crystal	symmetry	system	method	result	observed
BaSe3	P-421m, No. 113	at 1.5 GPa	DFT (PBEsol)	lowest optical phonon at the zone centre (negative if imaginary) 62.17 cm⁻¹; mean lattice thermal conductivity at 300 K 1.538 W/(m K); lattice thermal conductivity across the c axis at 300 K 1.516 W/(m K); lattice thermal conductivity along the c axis at 300 K 1.581 W/(m K); mean lattice thermal conductivity at 300 K with a single isotope of each element 1.552 W/(m K)	BaSe3 (P-421m) at ambient pressure: thermal conductivity 1.07 W/(m K) (polycrystal, 295 K, total thermal conductivity of a semiconductor)
MgHf2Ti	P4/mmm	-	HISS+SOC	lowest optical phonon at the zone centre (negative if imaginary) 83.04 cm⁻¹	-
wurtz-stannite MgCu2SiSe4	-	-2.4% uniaxial strain along [010]	DFT (PBEsol)	lowest optical phonon at the zone centre (negative if imaginary) 40.48 cm⁻¹	-
ZrCu2Ge	Fm-3m	-	DFT-LDA	lowest optical phonon at the zone centre (negative if imaginary) 131.7 cm⁻¹	-
Mg2Zn3CdS2Se4	P1, No. 1	-3% biaxial strain in the (100) plane	r2SCAN meta-GGA	lowest optical phonon at the zone centre (negative if imaginary) 49.59 cm⁻¹	-
MgSeO4	Pmn21, No. 31	-	PET-OMAD-S (machine-learned potential)	lowest optical phonon at the zone centre (negative if imaginary) 116.4 cm⁻¹; mean lattice thermal conductivity at 300 K 3.987 W/(m K); mean lattice thermal conductivity at 300 K with a single isotope of each element 4.021 W/(m K)	-
Y4ZrNbZn6	C2/m, No. 12	-	r2SCAN meta-GGA	lowest optical phonon at the zone centre (negative if imaginary) 56.91 cm⁻¹	-
Zr3SeS5	R3, No. 146	+1% biaxial strain in the (0001) plane	rVV10	lowest optical phonon at the zone centre (negative if imaginary) 58.41 cm⁻¹	-
NiSnO3	R-3, No. 148	-0.75% uniaxial strain along [11-20]	DFT (PBEsol)	lowest optical phonon at the zone centre (negative if imaginary) 139.3 cm⁻¹	-
rock-salt YN	-	+1% biaxial strain in the (001) plane	DFT (PBEsol)	lowest optical phonon at the zone centre (negative if imaginary) 148.8 cm⁻¹	-
WN2	P-6m2, No. 187	+2.4% biaxial strain in the (10-10) plane, other dimensions held	DFT (PBEsol)	lowest optical phonon at the zone centre (negative if imaginary) 517.4 cm⁻¹	-
NbS2H	R3m, No. 160	-	rev-vdW-DF2	lowest optical phonon at the zone centre (negative if imaginary) 249.0 cm⁻¹	-
ilmenite-type ZnTiO3	R-3, No. 148	+2.25% uniaxial strain along [0001]	DFT (PBEsol)	lowest optical phonon at the zone centre (negative if imaginary) 128.7 cm⁻¹; mean electronic relative permittivity 5.862; long-wavelength refractive index (mean over directions) 2.421; birefringence (extraordinary less ordinary index) -0.212	-
Zn5Cu4	I4/mmm, No. 139	on the lattice of Au5Cu4	DFT (PBEsol)	lowest optical phonon at the zone centre (negative if imaginary) 49.31 cm⁻¹	-
LiAuS	Cmcm, No. 63	-	DFT (PBEsol)	lowest optical phonon at the zone centre (negative if imaginary) 40.94 cm⁻¹; mean electronic relative permittivity 7.055; long-wavelength refractive index (mean over directions) 2.656	-
RbLiBr2	R-3m, No. 166	-	r2SCAN meta-GGA	lowest optical phonon at the zone centre (negative if imaginary) 68.23 cm⁻¹; mean electronic relative permittivity 2.789; long-wavelength refractive index (mean over directions) 1.670; birefringence (extraordinary less ordinary index) 0.019	-
Be2ZnCdSe4	Pm, No. 6	-	r2SCAN meta-GGA	lowest optical phonon at the zone centre (negative if imaginary) 50.93 cm⁻¹; mean electronic relative permittivity 6.073; long-wavelength refractive index (mean over directions) 2.464	-
ScGa6AlN8	P-42m, No. 111	-	r2SCAN meta-GGA	lowest optical phonon at the zone centre (negative if imaginary) 141.5 cm⁻¹; mean lattice thermal conductivity at 300 K 75.37 W/(m K); lattice thermal conductivity across the c axis at 300 K 78.05 W/(m K); lattice thermal conductivity along the c axis at 300 K 70.01 W/(m K); mean lattice thermal conductivity at 300 K with a single isotope of each element 80.07 W/(m K)	-
AuSbSn	F-43m, No. 216	-	PET-OMAD-S (machine-learned potential)	lowest optical phonon at the zone centre (negative if imaginary) 91.65 cm⁻¹	-
B20 PtAl	P213	+1.6% biaxial strain in the (111) plane, other dimensions held	DFT (PBEsol)	lowest optical phonon at the zone centre (negative if imaginary) 88.55 cm⁻¹	-
HgCdSe2	Pmc21, No. 26	-	PET-OMat-S (machine-learned potential)	lowest optical phonon at the zone centre (negative if imaginary) 22.33 cm⁻¹	-
Au2CdZn3AlGaS8	P1, No. 1	-	MACE-MPA-0 (machine-learned potential)	lowest optical phonon at the zone centre (negative if imaginary) 30.33 cm⁻¹	-
InAsO4	Cmcm, No. 63	-	HSE06 hybrid DFT	lowest optical phonon at the zone centre (negative if imaginary) 93.05 cm⁻¹	-
Sc3RhNi2	P4/mmm, No. 123	-	r2SCAN meta-GGA	lowest optical phonon at the zone centre (negative if imaginary) 94.43 cm⁻¹	-
PtI2Br2	P2/m	-	DFT-LDA	lowest optical phonon at the zone centre (negative if imaginary) 47.04 cm⁻¹	-
CoNi2Ge3	P4/mmm, No. 123	-	r2SCAN meta-GGA	lowest optical phonon at the zone centre (negative if imaginary) 56.09 cm⁻¹	-
Ag2CuSbTe4	I-42m, No. 121	-	DFT (PBEsol)	lowest optical phonon at the zone centre (negative if imaginary) 37.28 cm⁻¹	-
GaPbIO6	P312, No. 149	+1% biaxial strain in the (0001) plane, other dimensions held	r2SCAN meta-GGA	lowest optical phonon at the zone centre (negative if imaginary) 73.86 cm⁻¹; mean electronic relative permittivity 4.139; long-wavelength refractive index (mean over directions) 2.034	-
ScTiRe4	F-43m, No. 216	-	r2SCAN meta-GGA	lowest optical phonon at the zone centre (negative if imaginary) 125.8 cm⁻¹	-
Cu2GeS3	Imm2, No. 44	-2.25% uniaxial strain along [010], other dimensions held	DFT (PBEsol)	lowest optical phonon at the zone centre (negative if imaginary) 65.76 cm⁻¹	-
Ta3Te	Pm-3n	-	DFT-LDA	lowest optical phonon at the zone centre (negative if imaginary) 90.18 cm⁻¹	-
Ca4AsSbO	I4mm, No. 107	-0.8% biaxial strain in the (100) plane	HSE06 hybrid DFT	lowest optical phonon at the zone centre (negative if imaginary) 91.09 cm⁻¹	-